Calculated properties

With mBJ, we obtain for cubic lithium zinc phosphide (LiZnP) (F-43m, no. 216) (biaxial ε_∥ = +1%, (001) plane) a m_h* (harmonic average over directions) of 0.309 mₑ.
Calculations on tetragonal niobium selenide (Nb2Se5) (I4/mmm, no. 139) with PBE yield a mean atomic volume of 40.7 A^3/atom.
With PET-MAD-S 1.6 (machine-learned potential), we obtain for rhombohedral Al4C2Si (R3m, no. 160) (remark: doubtful: it relaxed to a cell whose proportions differ from the given one's by over 8%) a bulk elastic modulus of 103 GPa.
With PBE, we obtain for 4H-SiC (P63mc, no. 186) ((0001) plane strained biaxially by +3%, remaining dimensions unchanged) a lowest Γ-point phonon frequency excluding acoustic modes (imaginary reported as negative) of 190.1 cm⁻¹, an average ε_∞ of 7.307, an isotropically averaged refractive index n(λ → ∞) of 2.703 and a Δn (n_e − n_o) of 0.005. Measurements on SiC (4-layer polytype, P63mc) find a size of the birefringence of 0.0543 (doped, at 584 nm, interference fringes in a prism). Measurements on unstrained SiC (4-layer polytype, P63mc) find an electronic permittivity of 6.56 (in the basal plane, long-wavelength limit of Cauchy fit to measured indices). Measurements on unstrained SiC (4H, P63mc) find a refractive index of 2.712.
Calculations on trigonal Cd3SeTe2 (P3m1, no. 156) (6 GPa) with PET-MAD-S 1.6 (machine-learned potential) (remark: without LO-TO splitting) yield a highest phonon wavenumber at q = 0 (without LO–TO splitting) of 208 cm⁻¹.
Calculations on InNbO2S2 (P21) (-0.8% biaxial strain in the (001) plane) with HSE06@PBE yield a calculated smallest direct gap of 2.945 eV.
With GW (G0W0@PBE), we obtain for trigonal scandium indium gallium nitride (ScInGaN3) (P3m1, no. 156) (+0.75% strain applied along the [1-100] axis) a calculated bandgap of 1.29 eV.
Calculations on NbMoS4 (R3m) (+1.6% uniaxial strain along [1-100], other dimensions held) with PBE+D3(BJ) yield a density of states within about 0.2 eV of the Fermi energy of 0.423 states/eV per atom, a strain energy of 2.473 meV per atom and an applied uniaxial stress (σ > 0 for tension) of 3.176 GPa.
With LAK, we obtain for trigonal ZnSiN2 (P3m1, no. 156) (biaxial ε_∥ = +0.75%, (0001) plane) a strain energy of 1.193 meV per atom and a mean biaxial stress (tension positive) of 3.178 GPa.
Calculations on a two-dimensional (2D) nanosheet of BiSb3S6 with HSE06@PBE yield a calculated bandgap of 1.45 eV.
With HSE06, we obtain for a two-dimensional (2D) nanosheet of nickel oxide (NiO2) (isotropic in-plane strain of +3%) (remark: doubtful: the step to a band edge, which was taken from another method's bands, may not hold here) a calculated bandgap of 2.68 eV.
Calculations on monoclinic ordered Sn0.125Si0.875C (Cm, no. 8) with PBEsol yield a calculated bandgap of 1.52 eV.
Calculations on Ga6N5P (Cm) with GFN1-xTB (tight binding) yield a lowest Γ-point phonon frequency excluding acoustic modes (imaginary reported as negative) of 68.64 cm⁻¹.
With SCAN, we obtain for W3VO8 (C2/m) (remark: doubtful: it includes the strain energy of another functional's geometry) an E_f of -2.15 eV atom⁻¹.
With PBE+D3(BJ), we obtain for rhombohedral indium gallium oxide (InGaO3) (R-3, no. 148) (biaxial ε_∥ = -0.8%, (0001) plane) a m_h* (harmonic average over directions) of 1.615 mₑ.
With SevenNet-l3i5 (machine-learned potential), we obtain for orthorhombic titanium nickel silicide (Ti2NiSi6) (Immm, no. 71) (remark: doubtful: it relaxed to a cell whose proportions differ from the given one's by over 8%) a mean atomic volume of 15.6 A^3/atom.
With PBEsol, we obtain for 2H-AgNiO2 (P63/mmc) (on the lattice of AuNiO2) a magnetization M of 0.18 μB/atom.
With HSE06, we obtain for a sheet of Zr2S3Se (+0.8% biaxial strain in its plane) a calculated bandgap of 1.80 eV.
Calculations on a two-dimensional (2D) nanosheet of ordered Ti0.5Hf0.5SSe with MACE-MPA-0 (machine-learned potential) yield an E_f of -1.17 eV atom⁻¹.
With PBE+D3(BJ), we obtain for tetragonal ordered CdSe0.5Te0.5 (P-4m2, no. 115) an E_f of -0.43 eV atom⁻¹.
With revTPSS, we obtain for β-Zr a density of states within about 0.2 eV of the Fermi energy of 1.749 states/eV per atom, an average electron speed at the Fermi level of 4.144 10⁵ m/s and a total-energy difference E − E_P6/mmm of 88.83 meV per atom.
Calculations on tetragonal ordered TlBr0.5I0.5 (P4/mmm, no. 123) with PET-MAD-S 1.6 (machine-learned potential) yield a mean atomic volume of 35.4 A^3/atom.
With PBEsol, we obtain for rhombohedral silver chromium sulfide (AgCrS2) (R3m, no. 160) (biaxial ε_∥ = -1.5%, (0001) plane) an electron band mass of 0.60 mₑ.
Calculations on HFeSe2 (Cmcm) with PBEsol yield a mass per unit volume of 5.593 g cm⁻³, an average distance from each atom to its closest neighbor of 2.048 angstrom, an a of 3.499 angstrom, a cell parameter along the b axis of 15.75 angstrom, a unit cell dimension c of 4.629 angstrom and a mean radius of the first coordination shell around the selenium site of 2.188 angstrom.
With GW (G0W0@PBE), we obtain for cubic SrHfO3 (Pm-3m, no. 221) a calculated smallest direct gap of 5.821 eV. Experimentally, SrHfO3 (Pnma) has a band gap of 6.1 eV (film, spectroscopic ellipsometry).
Calculations on breathing pyrochlore CuInCr4S8 with rSCAN yield a magnetization M of 0.86 μB/atom.
With r2SCAN, we obtain for AlF3 (Pm-3m) (started as R32) a mean atomic volume of 11.8 A^3/atom. In experiments on AlF3 (R-3c), the volume is 10.90 Å³/atom (diffraction).
With r2SCAN, we obtain for diopside (CaMgSi2O6) (C2/c) (+1% biaxial strain in the (001) plane) a calculated smallest direct gap of 5.829 eV.
With HSE06, we obtain for beta-Si3N4 (P63/m, no. 176) a calculated bandgap of 5.78 eV. As measured, Si3N4 (amorphous) has a band gap of 5.0 eV (approximate value).
With SCAN, we obtain for TaWMo2 (P2/m) (-1% biaxial strain in the (001) plane) a density of states within about 0.2 eV of the Fermi energy of 0.393 states/eV per atom and an average electron speed at the Fermi level of 7.802 10⁵ m/s.
With PBEsol, we obtain for rhombohedral cobalt nickel silicide (CoNi3Si4) (R3, no. 146) (biaxial ε_∥ = -1.5%, (0001) plane) a mean atomic volume of 10.8 A^3/atom.
With rev-vdW-DF2, we obtain for monoclinic tantalum tin selenide (TaSnSe4) (P2/m, no. 10) a calculated bandgap of 0.00 eV.